r²SCAN gives a (10-10)-oriented NbAl5 surface [P6322] (4.3 Å thin film) a density of states N(E) averaged over approximately EF ± 0.2 eV of 0.719 states/eV per atom.
PBE+D3(BJ) gives a sheet of WMoSe3Te [Pmn21] (1 layer) an electron band mass of 0.54 mₑ.
GGA-PBE gives Sb incorporated on the Mg sublattice in MgZnSiGeO6 [R3] (1 out of 4) a substitution energy E_sub of 7.43 eV.
PBEsol+D3(BJ) gives In4Al3GaAs4Sb4 [R3m] (remark: doubtful: it includes the strain energy of another functional's geometry) an excess enthalpy over a mechanical mixture of R3m InGaAsSb and R3m InAlAsSb of 0.599 meV atom⁻¹.
In the lab, Al (Fm-3m) shows a bulk modulus of 76 GPa (polycrystal, average value). GGA-PBE gives Al [Fm-3m] a bulk modulus of 77 GPa.
GGA-PBE predicts that a (010)-oriented ZrTiN surface [Cmmm] (3.8 Å thin film) has a WF of 3.48 eV.
GGA-PBEsol predicts that a (10-10)-oriented CoTe surface [P63/mmc] (6.7 Å thin film) has a density of states N(E) averaged over approximately EF ± 0.2 eV of 0.915 states/eV per atom.
vdW-DF-cx gives a 2D sheet of 1T-PtSe2 [P-3m1] (1-layer) an ionization energy of 5.76 eV.
When AlN (P63mc) is measured, the longitudinal speed of sound is 11350 m/s and the transverse speed of sound is 6.396 km/s (single crystal, average of measured single-crystal elastic constants). When AlN (wurtzite, P63mc) is measured, the Debye temperature is 1150 K. GGA-PBEsol predicts that 3C-AlN has an isotropic aggregate VP of 10.56 km/s, a polycrystalline shear wave velocity of 6.072 km/s and a θD from the mean sound velocity of 917.2 K.
r²SCAN gives NiCu3 [C2/m] (remark: doubtful: the average over energy may be far from the value at the Fermi level itself, and can even change the other way) a density of states N(E) averaged over approximately EF ± 0.4 eV of 0.521 states/eV per atom.
PET-OMAD-S (machine-learned potential) gives the (11-20) surface of Ga2AlP2As [P3m1] (3.9 Å film) a specific surface energy of 0.69 J/m².
GGA-PBE gives the (10-10) surface of ZrSiC2 [P63mc] (11.7 Å film) (remark: doubtful: the cells may differ in a second way, such as a distortion that only some of them made, so their differences needn't come from the stated change) a computed band gap of 0.00 eV.
LAK gives a (10-10)-oriented MgLiP surface [P-62m] (17.0 Å thin film) an electron affinity χ of 3.03 eV.
GGA-PBE gives a (11-20)-oriented ScAlN2 surface [R3m] (9.8 Å thin film) an electron affinity χ of 2.25 eV.
DFT-LDA gives a 2D sheet of ZrSe2 [P63/mmc] (1-layer) (remark: doubtful: it includes the strain energy of another functional's geometry) a formation energy from the elements of -1.15 eV/atom.
HSEsol gives Sr2FeO3Cl [P4/nmm] (remark: not the ground state) a magnetic moment per atom of 0.71 μ_B/atom.